{"formula": "ZrFeIr₄", "sg": "#139", "xc": "r2SCAN", "total magnetic moment per atom [μ_B/atom]": 0.0}
{"formula": "MgGeP2", "sg": "I-42d", "xc": "HSE06", "mean atomic volume [Å³ per atom]": 22}
{"formula": "ZnZrF₆", "sg": "#148", "xc": "r2SCAN", "mean atomic volume [Å³ per atom]": 15}
{"formula": "Ca₂SeBr₂", "sg": "#164", "xc": "r²SCAN+rVV10", "mean atomic volume [Å³ per atom]": 30}
{"formula": "Na2RuSbO6", "sg": "R-3", "xc": "r2SCAN", "E_form [eV atom⁻¹]": -1.6}
{"formula": "CsKCoO₃", "sg": "#11", "xc": "HSE06", "total magnetic moment per atom [μ_B/atom]": 0.0}
{"formula": "Sr₃Os₂V₂O₁₂", "sg": "#123", "xc": "the learned potential PET-OMATPES, at its own relaxed structure and not DFT's", "equilibrium volume predicted by a machine-learned interatomic potential [Å³ per atom]": 12.06, "MLIP formation energy (MLIP-relaxed structures) [eV atom⁻¹]": -2.304, "formation energy with respect to competing phases, with relaxations and energies from the same ML interatomic potential [meV atom⁻¹]": 111}
{"formula": "CaCrCl6", "sg": "R3", "xc": "r²SCAN+rVV10", "maximum local moment m_max [μ_B]": 2.07, "volume magnetization μ_0M [T]": 0.12, "absolute spin polarisation at the Fermi level [%]": 100, "magnetic energy difference ΔE = E_other − E_FM (lowest-energy other order) [meV per magnetic atom]": 8}
{"formula": "Li₂MnTeO₆", "sg": "#163", "xc": "PBE", "total magnetic moment per atom [μ_B/atom]": 0.0}
{"formula": "Gd2ZnSi3", "sg": "P63/mmc", "xc": "r2SCAN", "bulk elastic modulus [GPa]": 90}
{"formula": "K₂CuRhCl₆", "sg": "#128", "xc": "HSEsol", "E_form [eV atom⁻¹]": -1.3}
{"formula": "NbON", "sg": "#59", "xc": "r²SCAN+rVV10", "mean atomic volume [Å³ per atom]": 12, "measured": "NbON (P21/c): volume 10.65 Å³/atom (diffraction)"}
{"formula": "KLaCo₄P₄", "sg": "#123", "case": "non-spin-polarized", "xc": "r2SCAN", "mean atomic volume [Å³ per atom]": 17}
{"formula": "TlLu(PO₄)₂", "sg": "#12", "xc": "HSE06", "mean atomic volume [Å³ per atom]": 13}
{"formula": "RbAg2F6", "sg": "Aea2", "xc": "r2SCAN", "calculated VBM–CBM gap [eV]": 0.3}
{"formula": "CaRh₆As₄", "sg": "#187", "xc": "PBEsol with the coupling to phonons", "electronic heat capacity coefficient γ_el [mJ/(mol K²)]": 18.53}
{"formula": "CdZnCl₄", "sg": "#10", "xc": "HSE06+D3", "calculated VBM–CBM gap [eV]": 5.0}
{"formula": "AgFe₂Cl₈", "sg": "#12", "xc": "r²SCAN+U", "mass density [g cm⁻³]": 2.56, "decomposition energy (negative if stable) [meV atom⁻¹]": 19}
{"formula": "Ba₃SbBO₃", "sg": "#194", "xc": "PBE", "E_form [eV atom⁻¹]": -2.3}
{"formula": "HfFe₆P₄", "sg": "#187", "xc": "r2SCAN", "total magnetic moment per atom [μ_B/atom]": 0.0}
{"formula": "TlGaO₂", "sg": "#122", "xc": "HSE06", "calculated lowest direct bandgap [eV]": 3.49, "mass density [g cm⁻³]": 7.84, "decomposition energy (negative if stable) [meV atom⁻¹]": 26}
{"formula": "SrTa2O6", "sg": "P4/mmm", "case": "compare: structure", "xc": "LDA", "volume V calculated within the local density approximation (LDA) [Å³ per atom]": 13.33, "E_form calculated within the LDA [eV atom⁻¹]": -3.344, "measured": "SrTa2O6 (Pnma): volume 13.12 Å³/atom (diffraction)"}
{"formula": "LiNbN₂", "sg": "#62", "xc": "the RPA on formation and cohesion (on PBEsol's orbitals)", "formation energy in the random phase approximation [eV atom⁻¹]": -0.92}
{"formula": "ThMnC", "sg": "#131", "xc": "r2SCAN", "total magnetic moment per atom [μ_B/atom]": 0.0}
{"formula": "AlSbO₄", "sg": "#109", "xc": "the study of doping limits (r²SCAN+rVV10, against HSE06's band edges)", "VBM-referenced Fermi energy at the hole-doping limit [eV]": 1.23, "n-type pinning energy below the CBM [eV]": -0.01}
{"formula": "AlSCl", "sg": "#160", "xc": "r²SCAN+rVV10", "E_form [eV atom⁻¹]": -1.5}
{"formula": "BeBO₂Br", "sg": "#4", "xc": "HSE06", "calculated VBM–CBM gap [eV]": 4.4}
{"formula": "CuFeCl₆", "sg": "#13", "xc": "r²SCAN+U", "E_form [eV atom⁻¹]": -0.7}
{"formula": "CsBePO4", "sg": "Pnma", "xc": "r²SCAN0", "total magnetic moment per atom [μ_B/atom]": 0.0}
{"formula": "Mo₃O₅", "sg": "#15", "xc": "r²SCAN+U", "E_form [eV atom⁻¹]": -1.9}
{"formula": "Ti₂CF₂ MXene", "xc": "r²SCAN+rVV10", "bulk elastic modulus [GPa]": 87}
{"formula": "LiRh₂B₂", "sg": "#70", "xc": "r2SCAN", "mass density [g cm⁻³]": 5.79, "decomposition energy (negative if stable) [meV atom⁻¹]": 127, "cohesive energy E_c [eV atom⁻¹]": 5.30, "density of states at the Fermi level [per eV per atom]": 0.18}